{"formula": "W2VTa", "sg": "Immm, orthorhombic", "xc": "r²SCAN", "incompressibility [GPa]": 256}
{"formula": "Na2CN2", "sg": "C2/m", "xc": "HSE", "theoretical minimum direct energy gap [eV]": 4.46, "density [g/cm3]": 2.18, "energy above the convex hull of competing phases [meV/atom]": -177}
{"formula": "VBO4", "sg": "I-4, tetragonal", "xc": "r²SCAN", "V/N [A^3/atom]": 14.0}
{"formula": "InPt2Na2", "sg": "P-3m1, trigonal", "xc": "r²SCAN", "density [g/cm3]": 8.50, "E_coh [eV per atom]": 3.55, "N(EF) [per eV per atom]": 0.33}
{"formula": "Ruddlesden-Popper ZrSr2O4", "sg": "I4/mmm, tetragonal", "xc": "r²SCAN", "V/N [A^3/atom]": 15.5}
{"formula": "In4SbAs3", "sg": "P-43m, cubic", "xc": "r²SCAN", "density [g/cm3]": 5.55, "energy above the convex hull of competing phases [meV/atom]": 20, "E_coh [eV per atom]": 2.93}
{"formula": "AlCuF5", "sg": "P2/m, monoclinic", "xc": "the learned potential PET-MAD, at its own relaxed structure and not DFT's", "MLIP energy above competing phases (MLIP-relaxed structures) [meV/atom]": 30}
{"formula": "VK3O4", "sg": "I-42m, tetragonal", "xc": "G₀W₀@HSE06", "min. Eg^dir (G0W0, HSE06 start) [eV]": 6.96, "difference between the lowest direct and fundamental band gaps (E_dir − Eg) from G₀W₀ on top of HSE06 [eV]": 0.23}
{"formula": "Fe5LiO8", "sg": "R3m, rhombohedral", "xc": "HSE", "theoretical minimum direct energy gap [eV]": 3.02, "density [g/cm3]": 4.72, "experiment": "Fe5LiO8 (inverse spinel, P4332): density = 4.752 g/cm³"}
{"formula": "Zr2Hf4Ba5O17", "sg": "Cmmm, orthorhombic", "xc": "HSE", "V/N [A^3/atom]": 14.5}
{"formula": "Ni3Co5B7", "sg": "Imm2, orthorhombic", "xc": "r²SCAN", "incompressibility [GPa]": 277}
{"formula": "CeZrF7", "sg": "P21", "xc": "r²SCAN+U", "density [g/cm3]": 3.92, "energy above the convex hull of competing phases [meV/atom]": 28}
{"formula": "RbCsO", "sg": "P2/m, monoclinic", "xc": "r²SCAN+rVV10", "theoretical minimum direct energy gap [eV]": 1.27}
{"formula": "Cr3K2SbO8", "sg": "P-1, triclinic", "xc": "r²SCAN+U", "ΔEf [eV per atom]": -2.17}
{"formula": "Y2O2Se", "sg": "P-3m1", "xc": "HSE", "theoretical Eg [eV]": 3.18}
{"formula": "BiAgP2S6", "sg": "P-1, triclinic", "xc": "r²SCAN+D4", "theoretical Eg [eV]": 1.38, "experiment": "band gap = 1.7 eV (powder, 295 K, diffuse reflectance)"}
{"formula": "Al2LiSbO6", "sg": "R3, rhombohedral", "xc": "r²SCAN", "incompressibility [GPa]": 175}
{"formula": "RbMnCl4", "sg": "P-1", "xc": "r²SCAN+U+rVV10", "V/N [A^3/atom]": 27.1}
{"formula": "CaNi4Pt4Al4", "sg": "I4/mmm", "xc": "GGA-PBE", "density [g/cm3]": 9.95, "E_coh [eV per atom]": 5.00, "N(EF) [per eV per atom]": 0.50}
{"formula": "D022 Ni3Cr", "xc": "r²SCAN", "shear modulus [GPa]": 106, "Young's modulus of elasticity [GPa]": 269}
{"formula": "FePO4", "sg": "P1", "xc": "r²SCAN+U", "magnetic moment [Bohr magnetons per atom]": 0.00}
{"formula": "ThCr2Si2-type Pd2SrSb2", "xc": "r²SCAN+rVV10", "theoretical Eg [eV]": 0.00, "experiment": "band gap = 0 eV (a metal, no gap)"}
{"formula": "Cs2SiF6", "sg": "Fm-3m, cubic", "xc": "r²SCAN0", "theoretical minimum direct energy gap [eV]": 10.69, "density [g/cm3]": 3.90, "energy above the convex hull of competing phases [meV/atom]": -90}
{"formula": "TlCsI2", "sg": "P4/mmm, tetragonal", "xc": "GGA-PBE", "magnetic moment [Bohr magnetons per atom]": 0.00}
{"formula": "CrNaK2As2", "sg": "C2/m, monoclinic", "xc": "r²SCAN", "density [g/cm3]": 2.86, "energy above the convex hull of competing phases [meV/atom]": 28, "E_coh [eV per atom]": 2.45, "N(EF) [per eV per atom]": 0.27}
{"formula": "Li5Co3Mn2O10", "sg": "C2", "xc": "r²SCAN", "magnetic moment [Bohr magnetons per atom]": 0.00}
{"formula": "TiAlCdGdO6", "sg": "P21, monoclinic", "xc": "r²SCAN+U", "ΔEf [eV per atom]": -3.11}
{"formula": "olivine-type CoLiPO4", "xc": "r²SCANh", "ΔEf [eV per atom]": -2.28}
{"formula": "sylvanite AuAgTe4", "xc": "r²SCAN+rVV10", "incompressibility [GPa]": 37, "experiment": "bulk modulus = 41.1 GPa (low-pressure monoclinic P2/c, single crystal, 300 K, high-pressure XRD)"}
{"formula": "CuFeMn2Sr2P4", "sg": "Pccm, orthorhombic", "xc": "HSE", "Heyd–Scuseria–Ernzerhof (HSE06) energy gap Eg [eV]": 0.39}
{"formula": "LiSrSb", "sg": "P63/mmc", "case": "gap: HSE06, wavelength: 589, thickness: 500", "xc": "r²SCAN", "theoretical Kane energy parameter of the lowest vertical band-to-band transition [eV]": 4.34}
{"formula": "Sc2LiNaO4", "sg": "Imma, orthorhombic", "xc": "HSE", "theoretical Eg [eV]": 5.38}